Q: What does PBEsol give for trigonal MnCdPI in P3m1, no. 156 (remark: doubtful: it includes the strain energy of another functional's geometry)?
A: The ΔEf is -0.04 eV/atom.

Task: estimate the PET-OMat-S (machine-learned potential) result for cubic La₂CoSnO₆ in Fm3̄m, no. 225 (at 5 GPa).
Answer: volume per atom 12.8 Å3/atom

Q: What does GW (G0W0 from PBE) give for hexagonal WMoS₂Se₂ in P6̄m2, no. 187 (remark: doubtful)?
A: The calculated band-gap energy is 1.07 eV.
In the lab, WMoS2Se2 (alloy, P63/mmc) shows an optical gap of 1.74 eV (nanostructure, UV-Vis absorbance).

Q: What does PBEsol give for tetragonal ordered Ca₀.₅Sr₀.₅O₂ in I422, no. 97 (+1.5% uniaxial strain parallel to [001])?
A: The volume per atom is 12.5 Å3/atom.

Task: estimate the LDA result for tetragonal CsAgO in I4/mmm, no. 139 (initial space group I4/m).
Answer: ΔE (vs. I4/mmm phase) 0.00 meV/atom

Q: What does PBEsol give for KSr2AsCl2 in P-6m2 (remark: without LO-TO splitting)?
A: The highest-frequency Γ mode without LO–TO splitting is 197 1/cm.

Task: estimate the PET-OMat-S (machine-learned potential) result for CuPt-ordered In₀.₅Ga₀.₅Sb in R3m, no. 160 (biaxially strained by +2% in the (112̄0) plane).
Answer: volume per atom 34.2 Å3/atom

Task: estimate the PBE result for trigonal RuCoNiSi₆ in P3m1, no. 156 (biaxially strained by +1.5% in the (101̄0) plane).
Answer: calculated band-gap energy 0.00 eV

Task: estimate the PBEsol result for Hf2TiNb4N7 in Imm2 (+1.12% shear strain between [100] and [001]).
Answer: density of states N(E) averaged over approximately EF ± 0.4 eV 0.418 states/eV per atom, energy relative to the unstrained structure 1.050 meV/atom and shear stress component 2.835 GPa

Task: estimate the PBE result for HfZrN2 in C2/m.
Answer: density of states N(E) averaged over approximately EF ± 0.2 eV 0.253 states/eV per atom

Q: What does PBE give for tetragonal Bi₂VAsO₈ in I4̄, no. 82?
A: The ΔEf is -1.58 eV/atom.

Task: estimate the rVV10 result for orthorhombic AlBN₂ in Amm2, no. 38 (at 1.5 GPa).
Answer: unit-cell edge length a 6.321 angstrom, unit-cell edge length b 2.783 angstrom, cell length c 14.99 angstrom, calculated density 2.485 g/cm3, average distance from each atom to its closest neighbor 1.562 angstrom and d_min(N–first shell) 1.385 angstrom

Task: estimate the r2SCAN+D3(BJ) result for antifluorite dilithium telluride.
Answer: volume per atom 22.5 Å3/atom
As measured, it has a volume of 22.93 Å³/atom (diffraction).

Task: estimate the PBE result for monoclinic Lu₂TaNbO₈ in P2, no. 3.
Answer: mh* (harmonic average over directions) 2.093 m_e

Q: What does PBE give for MgSnO2 in P3m1?
A: The volume per atom is 16.0 Å3/atom.

Task: estimate the PBE result for monoclinic HfNbV₂O₈ in C2/m, no. 12.
Answer: calculated density 6.141 g/cm3, average distance from each atom to its closest neighbor 1.990 angstrom, unit-cell edge length a 9.385 angstrom, unit-cell edge length b 6.153 angstrom, cell length c 4.695 angstrom and interaxial angle β in the conventional cell 90.33 °

Q: What does PBE give for monoclinic TaNbO₅ in Pm, no. 6 (biaxially strained by -1.2% in the (010) plane)?
A: The volume per atom is 13.8 Å3/atom.

Task: estimate the EAM (force field) result for L10 PtPd in P4/mmm (+1.5% biaxial strain in the (001) plane).
Answer: wavenumber of the lowest-lying optical phonon at the Brillouin zone centre (negative if imaginary) 121.9 1/cm

Q: What does MACE-MPA-0 (machine-learned potential) give for rhombohedral ordered Ge₀.₂₅Sn₀.₃₇₅Si₀.₃₇₅ in R3m, no. 160 (at 1 GPa)?
A: The volume per atom is 25.9 Å3/atom.

Q: What does MACE-MPA-0 (machine-learned potential) give for triclinic ordered Hf₀.₂₅Zr₀.₇₅Se₂ in P1, no. 1?
A: The volume per atom is 23.4 Å3/atom.

Task: estimate the CHGNet 0.3.0 (machine-learned potential) result for rock-salt indium mononitride.
Answer: B0 99 GPa
In the lab, InN (Fm-3m) shows a bulk modulus of 170 GPa (rocksalt).

Task: estimate the EDIP (force field) result for 2H-carborundum in P6₃mc, no. 186 (uniaxially strained by +2.4% along [11̄00], zero transverse strain).
Answer: energy relative to the unstrained structure 7.881 meV/atom and uniaxial normal stress (compression negative) 10.05 GPa

Task: estimate the LDA result for cubic YZn₂ in Fd3̄m, no. 227.
Answer: ΔEf -0.39 eV/atom
Measurements on YZn2 (Imma) find a formation enthalpy of -143.8 kJ/mol (powder, 298 K, zinc vapour pressure by dew point).

Q: What does PBE+D3(BJ) give for monoclinic HfSSe in P2₁/m, no. 11?
A: The calculated direct band gap is 0.738 eV.

Q: What does HSE06@PBE give for trigonal HfZr₂S₆ in P3̄m1, no. 164 (shear strain of +0.75% between the [11̄00] and [112̄0] directions)?
A: The calculated band-gap energy is 1.85 eV.

Task: estimate the SevenNet-l3i5 (machine-learned potential) result for monoclinic Pb₂CGe in Cm, no. 8.
Answer: volume per atom 25.9 Å3/atom

Task: estimate the PBE+U result for orthorhombic GdCoGe in Pnma, no. 62.
Answer: calculated E_CBM − E_VBM over the mesh k-points only (may exceed the true Eg, taken as 0 if below 0.1 eV) 0.00 eV

Q: What does MACE-MPA-0 (machine-learned potential) give for LiO3Cl in Pnma?
A: The volume per atom is 12.9 Å3/atom.

Task: estimate the PBEsol result for monoclinic PtPdNi₂ in C2/m, no. 12 (-1% uniaxial strain parallel to [100]).
Answer: net magnetization 0.51 μB/atom

Task: estimate the r2SCAN result for cubic MoPtSi in F4̄3m, no. 216 (remark: without LO-TO splitting).
Answer: highest-frequency Γ mode without LO–TO splitting 253 1/cm

Task: estimate the PET-OMAD-S (machine-learned potential) result for PbCdTe2 in Cm (remark: doubtful: it includes the strain energy of another functional's geometry).
Answer: ΔEf -0.20 eV/atom

Q: What does PBEsol give for tetragonal ordered Rb₀.₅Li₀.₅Au in P4/mmm, no. 123?
A: The unit-cell edge length a is 3.332 angstrom, the cell length c is 7.829 angstrom, the calculated density is 9.291 g/cm3, the average distance from each atom to its closest neighbor is 2.894 angstrom, the d_min(Au–first shell) is 2.748 angstrom and the longest Au bond length in the first coordination shell is 2.828 angstrom.